DFT results

vysotskite (palladium monosulfide) (P4₂/m) | SCAN0 | calculated widest gap near the Fermi level: 1.719 eV | calculated gap between filled and empty levels: 1.719 eV [measured: band gap 1.6 eV (approximate, n-type)]
scandium orthoaluminate perovskite (Pnma), molybdenum on the aluminum site (Mo_Al), 1 in 8 | PBEsol (remark: doubtful) | calculated widest gap near the Fermi level: 2.528 eV
TiSe₂O₆ (R3), bismuth on the titanium site (Bi_Ti), 1 in 4 | r²SCAN0 | calculated widest gap near the Fermi level: 2.629 eV | calculated gap between filled and empty levels: 1.431 eV | net spin moment of the cell: 1 μB | largest spin moment on one atom: 0.138 μB
β-indium(II) selenide | LDA | calculated widest gap near the Fermi level: 0.257 eV | calculated gap between filled and empty levels: 0.257 eV [measured: band gap 1.27 eV (300 K, optical absorption)]
HfWO5 (Cc) | HSE06 | calculated widest gap near the Fermi level: 3.530 eV | calculated gap between filled and empty levels: 3.530 eV
MoNiF₆ (R3̄), neutral copper interstitial (Cuᵢ), 32-atom cell | r2SCAN (remark: doubtful) | calculated widest gap near the Fermi level: 1.459 eV
KHSeO₃ (potassium biselenite) (P1̄), chlorine on the oxygen site (Cl_O) (next to 1 H and 1 Se), 1 in 12 | HSE06 | calculated widest gap near the Fermi level: 2.444 eV | calculated gap between filled and empty levels: 2.444 eV | net spin moment of the cell: 1 μB | largest spin moment on one atom: 0.257 μB
Mo₂SSeTe₂, isolated sheet | HSE06+SOC | calculated widest gap near the Fermi level: 1.666 eV | calculated gap between filled and empty levels: 1.666 eV
UB₂O₆ (uranyl metaborate), neutral oxygen vacancy defect (Vac_O) (next to 1 U) in a sheet, 27-atom cell | HISS (remark: doubtful) | calculated widest gap near the Fermi level: 2.555 eV | net spin moment of the cell: 2 μB
ordered Cd₀.₆Zn₀.₄S (Imm2), neutral interstitial cadmium (Cdᵢ), 30-atom cell | M11 (remark: doubtful) | calculated widest gap near the Fermi level: 5.634 eV
CaLi₂Br₄ (C2/m), tellurium on the bromine site (Te_Br) (3-fold site), 1 in 20 | HSE06 | calculated widest gap near the Fermi level: 2.811 eV | calculated gap between filled and empty levels: 1.747 eV | net spin moment of the cell: 1 μB | largest spin moment on one atom: 0.507 μB
SnPdS₄ (P2/m) | r2SCAN | calculated widest gap near the Fermi level: 0.471 eV | calculated gap between filled and empty levels: 0.471 eV
rock-salt strontium monoxide, rubidium on the strontium site (Rb_Sr), 1 in 16 | rev-vdW-DF2 | calculated widest gap near the Fermi level: 3.252 eV | calculated gap between filled and empty levels: 0.000 eV [measured: undoped SrO (Fm-3m): band gap 5.7 eV]
orthorhombic lead(II) zirconate, silver on the lead site (Ag_Pb) (8-fold site), 1 in 8 | LDA | calculated widest gap near the Fermi level: 2.721 eV | calculated gap between filled and empty levels: 0.000 eV
vacancy-ordered double perovskite Rb2HfCl6 (Fm-3m), Te substituting for Hf, 1 in 4 | r²SCAN+D3(BJ)-ATM | calculated widest gap near the Fermi level: 3.557 eV | calculated gap between filled and empty levels: 3.557 eV
ordered Sn₀.₂₅Si₀.₂₅Ge₀.₅ (Pmm2) | HISS | calculated widest gap near the Fermi level: 0.677 eV | calculated gap between filled and empty levels: 0.677 eV
ZrS₂ (zirconium disulphide), selenium on the sulfur site (Se_S) in a sheet, 3.12% Se | optB86b-vdW | calculated widest gap near the Fermi level: 1.175 eV | calculated gap between filled and empty levels: 1.175 eV
MnCsTe₂ (P1̄), neutral tellurium vacancy defect (Vac_Te) (8-fold site), 32-atom cell | B3LYP (remark: doubtful: the moment doesn't fit the electron count, so bands are partly filled on this k-mesh) | calculated widest gap near the Fermi level: 0.392 eV | calculated gap between filled and empty levels: 0.000 eV | net spin moment of the cell: 1 μB | largest spin moment on one atom: 4.287 μB
stannite InZn₂CuS₄ (I4̄2m), cadmium on the zinc site (Cd_Zn), 6.25% Cd | vdW-DF3-opt1 | calculated widest gap near the Fermi level: 0.638 eV | calculated gap between filled and empty levels: 0.638 eV
Pt₃Ti₃GeSi₂ (Imm2), vanadium on the titanium site (site 1 of 2), 1 in 12 | DD-r²SCANH (remark: doubtful) | calculated widest gap near the Fermi level: 0.464 eV
brownmillerite C2A, scandium on the calcium site (Sc_Ca), 1 in 8 | mBEEF | calculated widest gap near the Fermi level: 3.549 eV | calculated gap between filled and empty levels: 0.960 eV
GaLa₃O₆ (Cmc2₁), hydrogen on the oxygen site (H_O) (site 1 of 4), 1 in 24 | DD-r²SCANH | calculated widest gap near the Fermi level: 3.301 eV | calculated gap between filled and empty levels: 2.243 eV | net spin moment of the cell: 1 μB | largest spin moment on one atom: 0.106 μB
ordered Ga₀.₂₅Al₀.₇₅P (Pmm2), mercury on the aluminum site (Hg_Al) (site 1 of 2), 1 in 12 | HSE06 | calculated widest gap near the Fermi level: 2.070 eV | calculated gap between filled and empty levels: 0.000 eV
HgCuSeBr (Pmma), bismuth on the mercury site (Bi_Hg) (site 2 of 2), 1 in 8 | HSE06 (remark: doubtful: the run may have ended in a false, metastable or unconverged electronic or spin state) | calculated widest gap near the Fermi level: 1.463 eV | calculated gap between filled and empty levels: 0.000 eV
ZrHf₂S₄Se₂ (P3̄m1), neutral interstitial zirconium (Zrᵢ), 36-atom cell | M05-2X | calculated widest gap near the Fermi level: 0.225 eV | calculated gap between filled and empty levels: 0.000 eV
δ′-SrSiO3 (P21/c), In substituting for Si (site 1 of 2), 1 in 8 | GW (G₀W₀@r²SCAN) | calculated widest gap near the Fermi level: 3.767 eV | calculated gap between filled and empty levels: 2.163 eV
SrBa₂Cl₆ (P6̄2m), sulfur on the chlorine site (S_Cl) (12-fold site), 8.33% S | DD-r²SCANH (remark: doubtful) | calculated widest gap near the Fermi level: 3.757 eV
In₃Sc₄YN₈ (P2/m) | HSE06 | calculated widest gap near the Fermi level: 2.153 eV | calculated gap between filled and empty levels: 2.153 eV
SnTlBr₃ (Cmcm), chlorine on the bromine site (Cl_Br) (4-fold site), 1 in 18 | DSH+SOC | calculated widest gap near the Fermi level: 2.909 eV | calculated gap between filled and empty levels: 2.909 eV
Al₅GaN₄P₂ (Cm) | HSE06 | calculated widest gap near the Fermi level: 1.173 eV | calculated gap between filled and empty levels: 1.173 eV
MgCaSbI, isolated sheet | sX-LDA | calculated widest gap near the Fermi level: 1.826 eV | calculated gap between filled and empty levels: 1.826 eV
ordered GaP₀.₆₂₅As₀.₃₇₅ (P3m1) | GW (G₀W₀@r²SCAN) | calculated widest gap near the Fermi level: 1.735 eV | calculated gap between filled and empty levels: 1.735 eV